- HfGa$_2$Al in I4/mmm, No. 139, on the lattice of TaGa2Al: TM density of states within about 0.2 eV of the Fermi energy 0.265 states/eV per atom, average v$_F$ 7.375 10⁵ m/s
- Be$_4$SeTe$_3$ in P$\bar{4}$m2, No. 115, at 4 GPa: r2SCAN volume change -5.467 %
- Na$_2$AgAsSe$_4$ in I$\bar{4}$, No. 82: PBEsol (remark: doubtful) average high-frequency dielectric constant 8.628, static refractive index n(0) averaged over directions 2.937
- Cd$_2$Hg$_2$SSe$_3$ in P3m1, No. 156: PBEsol lowest zone-centre optic mode frequency (negative when imaginary) 19.38 cm-1
- InGa$_3$BAs$_5$ in Cm, No. 8: LDA (remark: doubtful: it includes the strain energy of another functional's geometry) E$_{form}$ -0.16 eV atom⁻¹
- ZrRuCo2C in P4/mmm: PBEsol volume 11.8 Å³/atom
- AlIn$_3$O$_4$ in Amm2, No. 38: r2SCAN Γ-point frequency of the computational cell's topmost phonon branch 655.1 cm-1, formation energy referenced to the I4/mmm phases of InO and AlO -20.86 meV atom⁻¹
- SrPb$_5$S$_6$ in C2/m, No. 12: PBEsol (remark: without LO-TO splitting) highest phonon wavenumber at q = 0 (without LO–TO splitting) 235 cm-1
- W$_3$Co in Pm$\bar{3}$n, No. 223: EAM (force field) Γ-point frequency of the computational cell's topmost phonon branch 304.6 cm-1
- HfPt$_2$Se$_4$Te$_2$ in P$\bar{3}$m1, No. 164: HSE06 (remark: doubtful: it includes the strain energy of another functional's geometry) E$_{form}$ -0.81 eV atom⁻¹
- GaIn$_3$PAs$_3$ in Cm, No. 8: HSE06 mean bond length between the In site and its 4 nearest neighbours 2.611 Å
- anti-rutile Ti$_2$N, -0.75% uniaxial strain along [110]: PET-OMat-S (machine-learned potential) lowest zone-centre optic mode frequency (negative when imaginary) 110.4 cm-1
- In$_6$GaAs$_7$ in R3m, No. 160: r2SCAN lowest zone-centre optic mode frequency (negative when imaginary) 26.17 cm-1, average lattice thermal conductivity at 300 K 16.75 W m⁻¹ K⁻¹, lattice thermal conductivity κ$_⊥$ (normal to c) at 300 K 17.22 W m⁻¹ K⁻¹, c-axis κ$_{lat}$ at 300 K 15.81 W m⁻¹ K⁻¹, mean phonon thermal conductivity κ$_{ph}$ at 300 K, excluding phonon-isotope scattering 16.79 W m⁻¹ K⁻¹
- La$_2$Y$_2$O$_4$TeSe in Amm2, No. 38: LDA theoretical electronic band gap 2.00 eV
- GaBiO$_4$ in Cmmm, No. 65: PBEsol G$_H$ 74.63 GPa, Young's modulus (Voigt–Reuss–Hill average) 195.2 GPa, polycrystalline Poisson's ratio ν (Hill average) 0.308, longitudinal sound speed in the polycrystalline material 5.794 km/s, polycrystalline shear wave velocity 3.053 km/s, Debye temperature from elastic constants 445.8 K
- NaRa$_2$O$_6$Br in Fm$\bar{3}$m, No. 225: PET-MAD-S 1.6 (machine-learned potential) lowest zone-centre optic mode frequency (negative when imaginary) 97.24 cm-1
- NbMo$_2$ in Cmcm, No. 63: PET-OMAD-S (machine-learned potential) (remark: without LO-TO splitting) highest phonon wavenumber at q = 0 (without LO–TO splitting) 255 cm-1
- trigonal BaSi2 in P-3m1, +0.75% biaxial strain in the (0001) plane: r²SCAN+D3(BJ) density of states within about 0.2 eV of the Fermi energy 0.316 states/eV per atom, average v$_F$ 5.858 10⁵ m/s, strain-induced change in total energy 1.283 meV atom⁻¹, half-trace of the in-plane stress tensor (compression negative) 1.003 GPa
- TiSn$_3$O$_8$ in C222, No. 21: PET-OMat-S+D3(BJ) (machine-learned potential) formation energy referenced to the I41/amd phases of TiO$_2$ and SnO$_2$ 22.40 meV atom⁻¹
- LiBSiS$_4$ in I$\bar{4}$, No. 82: r2SCAN volume 18.3 Å³/atom
- Ba$_2$TiTaO$_6$ in Fm$\bar{3}$m, No. 225: mBEEF volume 13.3 Å³/atom
- CsCl-type RhIn in Pm$\bar{3}$m, No. 221, +1.6% biaxial strain in the (110) plane: r2SCAN volume 16.7 Å³/atom; vs experimental value: unstrained RhIn (Pm-3m): volume = 16.32 Å³/atom (diffraction)
- Ca$_3$Ni$_2$O$_5$ in Immm, No. 71: r2SCAN net spin moment 0.00 μB/atom
- GaSeS in Pmna: PBEsol (remark: doubtful: it relaxed to a cell whose proportions differ from the given one's by over 8%) electron band mass 0.45 mₑ
- KRb2TlCl6 in R-3: GW (G₀W₀@r²SCAN) theoretical electronic band gap 5.14 eV
- MgCd5S3Se3 in P3m1: HSE06 theoretical smallest direct gap 1.874 eV, hole eff. mass (directional harmonic avg.) 0.403 mₑ
- Pt$_5$Au in P4/mmm, No. 123, -1.2% biaxial strain in the (001) plane: WC density of states within about 0.2 eV of the Fermi energy 1.468 states/eV per atom
- In$_2$GaAlAs$_4$ in P3m1, No. 156: PBEsol (remark: without LO-TO splitting) highest phonon wavenumber at q = 0 (without LO–TO splitting) 348 cm-1
- Zr$_3$NbPd$_4$Ga$_4$ in Cm, No. 8: r2SCAN mean interatomic distance between niobium and its 12 nearest neighbouring atoms 2.942 Å, mean interatomic distance between zirconium and its 12 nearest neighbouring atoms 2.959 Å
- Ta$_3$Fe$_3$Ni$_3$Al$_2$Ga in Imm2, No. 44: r2SCAN volume 13.1 Å³/atom
- SrAu$_2$GeSn in Imm2, No. 44: PBEsol+D3 theoretical electronic band gap 0.00 eV
- LiRhS$_2$ in P$\bar{3}$m1, No. 164, +1.5% shear strain between [0001] and [1-100]: PBEsol (remark: doubtful) average high-frequency dielectric constant 14.65, static refractive index n(0) averaged over directions 3.828